DFT results

Task: estimate the rVV10 result for a neutral Sn antisite on the Ge site (SnGe) (site 2 of 4) in Ge₄SeSnTe₄ [Cm] (pure-element reservoirs, 30-atom supercell).
Answer: formation energy E_f -0.29 eV

Q: What does PET-OMat-S (machine-learned potential) give for brannerite-type CdO₆V₂?
A: The cell volume per atom is 12.5 Å³ per atom.
As measured, it has a volume of 12.01 Å³/atom (diffraction).

Task: estimate the optB88-vdW result for a neutral S antisite on the Bi site (SBi) (next to 3 S) in Bi₃STe₂ [P3̄m1] (supercell size: 36 atoms) (remark: doubtful).
Answer: total spin moment per cell 0.001 μ_B and maximum atom-resolved spin moment 0.000 μ_B

Task: estimate the DFT (PBE) result for a chalcopyrite As₂MgSi(110) slab (thickness t = 8.4 Å).
Answer: ionization energy 5.15 eV

Task: estimate the MACE-MPA-0 (machine-learned potential) result for an AlCu₃In₂O₆(010) slab [C2/m] (thickness t = 9.6 Å).
Answer: surface energy 0.99 J/m2

Task: estimate the DFT (PBEsol) result for the (11-20) surface of GdZnSi [P-6m2] (8.2 Å film).
Answer: surface energy 1.63 J/m2

Q: What does r2SCAN meta-GGA give for a tetragonal MgO₆Sr₂W(100) slab (thickness t = 11.1 Å)?
A: The mean NN distance is 2.007 angstrom, the vertical distance between the film's topmost and bottommost nuclei is 10.66 angstrom and the smallest interatomic separation is 1.808 angstrom.

Task: estimate the DFT (PBEsol) result for a Hf substitutional on La (HfLa) in LaLiP₂Sn [Pmmm] (with 16.7% hafnium).
Answer: cell length a 3.932 angstrom, lattice parameter b 3.993 angstrom, lattice parameter c 6.387 angstrom, mean dopant–neighbour distance over the 8 closest atoms 2.871 angstrom and per-atom volume change ΔV/V_0 -2.003 %